Computed values

EuCrO4(OH) (space group P21/c) | r²SCAN | linear pressure coefficient of E_g 20.8 meV/GPa | calculated change in band gap per unit volumetric strain -1.05 eV | fractional change in magnetic moment per fractional change in volume 0.07 | bulk modulus (K) 50.5 GPa
C12H9ClN2O4 (space group P-1) | r²SCAN+rVV10 | linear pressure coefficient of E_g -160 meV/GPa | calculated change in band gap per unit volumetric strain 2.22 eV | calculated hydrostatic deformation potential of the lowest direct gap (dE/d ln V) 2.19 eV | bulk modulus (K) 13.9 GPa
Mg(O2)F2 (space group C2/m) | r²SCAN+rVV10 | linear pressure coefficient of E_g 108 meV/GPa | calculated change in band gap per unit volumetric strain -1.94 eV | calculated hydrostatic deformation potential of the lowest direct gap (dE/d ln V) -0.97 eV | fractional change in magnetic moment per fractional change in volume 0.01 | bulk modulus (K) 18.0 GPa
BaAgAlF6 (space group P312) | r²SCAN | linear pressure coefficient of E_g 8.2 meV/GPa | calculated change in band gap per unit volumetric strain -0.44 eV | calculated hydrostatic deformation potential of the lowest direct gap (dE/d ln V) -0.59 eV | bulk modulus (K) 53.7 GPa
Sr4GaRuO8 (space group Cmmm) | r²SCAN | linear pressure coefficient of E_g -2.1 meV/GPa | calculated change in band gap per unit volumetric strain 0.27 eV | calculated hydrostatic deformation potential of the lowest direct gap (dE/d ln V) 0.16 eV | fractional change in magnetic moment per fractional change in volume 0.12 | bulk modulus (K) 129 GPa
Y2MnS4 (space group Fd-3m) | r²SCAN | linear pressure coefficient of E_g -47.2 meV/GPa | calculated change in band gap per unit volumetric strain 3.17 eV | calculated hydrostatic deformation potential of the lowest direct gap (dE/d ln V) 3.17 eV | fractional change in magnetic moment per fractional change in volume 0.06 | bulk modulus (K) 67.2 GPa
strontium niobium oxynitride (space group Ima2) | r²SCAN | linear pressure coefficient of E_g -47.8 meV/GPa | calculated change in band gap per unit volumetric strain 6.29 eV | calculated hydrostatic deformation potential of the lowest direct gap (dE/d ln V) 5.73 eV | bulk modulus (K) 132 GPa
C6H6CuN5 (space group Pmmn) | r²SCAN+rVV10 | linear pressure coefficient of E_g -29.4 meV/GPa | calculated change in band gap per unit volumetric strain 0.41 eV | calculated hydrostatic deformation potential of the lowest direct gap (dE/d ln V) 0.41 eV | bulk modulus (K) 14.0 GPa
Ag2BeSnSe4 (space group I-4) | r²SCAN+rVV10 | linear pressure coefficient of E_g 34.7 meV/GPa | calculated change in band gap per unit volumetric strain -2.06 eV | calculated hydrostatic deformation potential of the lowest direct gap (dE/d ln V) -2.06 eV | bulk modulus (K) 59.3 GPa
InVF6 (space group R-3) | r²SCAN+U | linear pressure coefficient of E_g -6.1 meV/GPa | calculated change in band gap per unit volumetric strain 0.13 eV | calculated hydrostatic deformation potential of the lowest direct gap (dE/d ln V) 0.51 eV | fractional change in magnetic moment per fractional change in volume -0.01 | bulk modulus (K) 20.7 GPa
K3DySi2O7 (space group P63/mcm) | r²SCAN (remark: 4f levels left out) | linear pressure coefficient of E_g 27.4 meV/GPa | calculated change in band gap per unit volumetric strain -2.67 eV | calculated hydrostatic deformation potential of the lowest direct gap (dE/d ln V) -2.67 eV | bulk modulus (K) 97.2 GPa
SrTeO3·H2O (space group P21/c) | r²SCAN+rVV10 | linear pressure coefficient of E_g 17.9 meV/GPa | calculated change in band gap per unit volumetric strain -0.74 eV | calculated hydrostatic deformation potential of the lowest direct gap (dE/d ln V) -0.74 eV | bulk modulus (K) 41.5 GPa
lutetium orthovanadate (space group P4/nbm) | r²SCAN | linear pressure coefficient of E_g -2.9 meV/GPa | calculated change in band gap per unit volumetric strain 0.47 eV | calculated hydrostatic deformation potential of the lowest direct gap (dE/d ln V) 0.47 eV | bulk modulus (K) 162 GPa [lab value: LuVO4 (I41/amd): pressure slope of the gap = 18.9 meV/GPa (by optical absorption, on a single crystal), bulk modulus = 147 GPa (powder, high-pressure X-ray diffraction in methanol-ethanol)]
Ag3TaF8 (space group C2/c) | r²SCAN | linear pressure coefficient of E_g -24.7 meV/GPa | calculated change in band gap per unit volumetric strain 1.18 eV | calculated hydrostatic deformation potential of the lowest direct gap (dE/d ln V) 1.18 eV | bulk modulus (K) 47.7 GPa
V2O5 (space group Pnma) | r²SCAN+rVV10 | linear pressure coefficient of E_g -24.3 meV/GPa | calculated change in band gap per unit volumetric strain 1.04 eV | calculated hydrostatic deformation potential of the lowest direct gap (dE/d ln V) 1.17 eV | bulk modulus (K) 42.6 GPa [lab value: V2O5 (Pmmn): bulk modulus = 50 GPa]
InBS2 (space group R-3m) | r²SCAN | linear pressure coefficient of E_g -107 meV/GPa | calculated change in band gap per unit volumetric strain 2.06 eV | calculated hydrostatic deformation potential of the lowest direct gap (dE/d ln V) 1.89 eV | bulk modulus (K) 19.2 GPa